Computed values

Crystal & Space group & System & observed & Method & Result \\
\hline
BeZnS2 & P-4m2, No. 115 & - & - & PBEsol & E_form -0.9 eV per atom \\
NaCl-type BaSe & - & - & - & PBEsol & arithmetic mean of the Voigt and Reuss shear moduli 22.82 GPa; Young's modulus (Voigt–Reuss–Hill average) 57.63 GPa; C11 93.95 GPa; C12 13.73 GPa; C44 15.35 GPa; Poisson's ratio ν_H in the Hill approximation 0.263 \\
ε-TiH2 & I4/mmm & at 12 GPa & - & LDA & Debye temperature derived from elastic moduli 551.4 K \\
WC-type ZrS & - & - & - & PET-OMAD-S (machine-learned potential) & C44 126.6 GPa; Poisson's ratio ν_H in the Hill approximation 0.225; polycrystalline longitudinal elastic wave velocity v_l 6.713 km/s; transverse wave speed c_T in a polycrystalline solid 3.999 km/s; Debye temperature derived from elastic moduli 509.9 K \\
rock-salt LaTe & - & at 3 GPa & LaTe (Fm-3m) at ambient pressure: volume 33.22 Å³/atom (diffraction) & MACE-MPA-0 (machine-learned potential) & atomic volume 32 A^3/atom \\
PdTe2 & P-3m1, No. 164 & +1.6% biaxial strain in the (0001) plane & unstrained PdTe2 (P-3m1): volume 23.90 Å³/atom (113 K, diffraction) & PBEsol & atomic volume 24 A^3/atom \\
cubic BAs & F-43m & - & - & PBE & average electron effective mass 0.29 m_e \\
CaAlSiH & P3m1, No. 156 & -3% biaxial strain in the (0001) plane, other dimensions held & - & PBEsol & theoretical E_g 0.3 eV \\
gamma-MoC & P-6m2, No. 187 & - & MoC (fcc, Fm-3m): resistivity 49 μΩ cm; MoC (hexagonal): resistivity 50 μΩ cm; MoC (phase not stated): electron–phonon coupling constant 0.67 & r2SCAN & ab-plane electron-phonon resistivity at room temperature 7.838 uOhm cm; phonon-limited resistivity along the c axis at room temperature 10.09 uOhm cm; electron-phonon coupling constant λ 0.182; electron mean free path (EMFP) at room temperature 22.64 nm \\
Mg2TeSe & Cm & - & - & PBEsol & m_h* (harmonic average over directions) 0.539 m_e; arithmetic mean of the Voigt and Reuss shear moduli 12.41 GPa; Young's modulus (Voigt–Reuss–Hill average) 33.81 GPa; maximum phonon frequency at Γ (simulation cell) 293.1 1/cm; ΔH_mix relative to MgTe (P63mc) and MgSe (P63mc) 18.5 meV atom⁻¹; Poisson's ratio ν_H in the Hill approximation 0.362 \\
TaN & P-62m, No. 189 & at 3 GPa & TaN (ε, P-62m) at ambient pressure: resistivity 128 μΩ cm & PBEsol & ab-plane electron-phonon resistivity at room temperature 10.26 uOhm cm; phonon-limited resistivity along the c axis at room temperature 10.53 uOhm cm; electron-phonon coupling constant λ 0.111; electron mean free path (EMFP) at room temperature 34.56 nm \\
AlBN2 & R3m, No. 160 & -0.5% uniaxial strain along [0001] & - & PET-OMAD-S (machine-learned potential) & strain energy E_s 0.425 meV atom⁻¹; applied uniaxial stress (σ > 0 for tension) -3.201 GPa \\
zinc-blende CdTe & - & +0.5% biaxial strain in the (001) plane & unstrained CdTe (F-43m): electron mass 0.11 m_e (density-of-states) & PBE+SOC & average electron effective mass 0.05 m_e \\
KI & Pm-3m, No. 221 & - & - & LDA & m_h* (harmonic average over directions) 0.671 m_e \\
CaZn2P2 & P-3m1, No. 164 & - & - & r²SCANh & theoretical E_g 1.6 eV \\
Ta2CoNi & Pmmm, No. 47 & on the lattice of W2CoNi & - & PBE & density of electronic states g(E) within roughly 0.2 eV on either side of the Fermi level 0.825 states/eV per atom; Fermi velocity averaged over the Fermi surface 4.360 10⁵ m/s \\
AlB2-type LuB2 & - & - & - & LDA (VWN) & density of electronic states g(E) within roughly 0.2 eV on either side of the Fermi level 0.292 states/eV per atom; Fermi velocity averaged over the Fermi surface 6.809 10⁵ m/s \\
TiSb2 & I4/mcm & +0.5% biaxial strain in the (001) plane & unstrained TiSb2 (CuAl2 type, I4/mcm): a = 6.666, c = 5.817 Å & PBEsol & lattice constant a 6.668 angstrom; c-axis length 5.690 angstrom; volumetric mass density 7.650 g/cm3; mean nearest-neighbor separation 2.871 angstrom; d_min(Sb–first shell) 2.883 angstrom; maximum distance from Sb to its first-shell neighbors 2.902 angstrom \\
Na2Te & Fm-3m & - & - & PBEsol on HSE06 bands + SOC & one-third of the trace of the electron mobility tensor at room temperature 133.3 cm²/Vs \\
gamma-CuTi-type ZrAg & - & - & - & PBEsol & density of electronic states g(E) within roughly 0.2 eV on either side of the Fermi level 0.560 states/eV per atom; Fermi velocity averaged over the Fermi surface 4.957 10⁵ m/s; ħω_p (directional average) 4.591 eV; in-plane Drude plasma frequency 4.696 eV; free-carrier plasma energy in the c direction 4.373 eV; direction-averaged ρλ 12.75 10⁻¹⁶ Ω m² \\
HfTi2NbN4 & P-6m2, No. 187 & on the lattice of HfZr2NbN4 & - & r2SCAN & density of electronic states g(E) within roughly 0.2 eV on either side of the Fermi level 0.463 states/eV per atom \\
HfTaC & P3m1, No. 156 & on the lattice of HfMoC & - & LDA & density of electronic states g(E) within roughly 0.2 eV on either side of the Fermi level 0.823 states/eV per atom; Fermi velocity averaged over the Fermi surface 3.347 10⁵ m/s \\
TiPdGe & F-43m, No. 216 & - & - & TASK & theoretical smallest valence-to-conduction band gap at the same k-point 1.700 eV \\
zinc-blende ZnS & F-43m, No. 216 & -1.5% biaxial strain in the (001) plane & ZnS (cubic, F-43m): thermal conductivity 27 W/(m K) (single crystal, undoped); unstrained ZnS (cubic, F-43m): thermal conductivity 0.27 W/(cm K) (300 K) & PBEsol & minimum optical phonon frequency ω_min at the Γ point (imaginary modes negative) 284.8 1/cm; Tr(κ_L)/3 at room temperature 46.02 W/m-K; κ_L perpendicular to c at room temperature 45.06 W/m-K; lattice thermal conductivity in the c direction at room temperature 47.93 W/m-K; mean κ_lat of the monoisotopic crystal at room temperature 54.05 W/m-K \\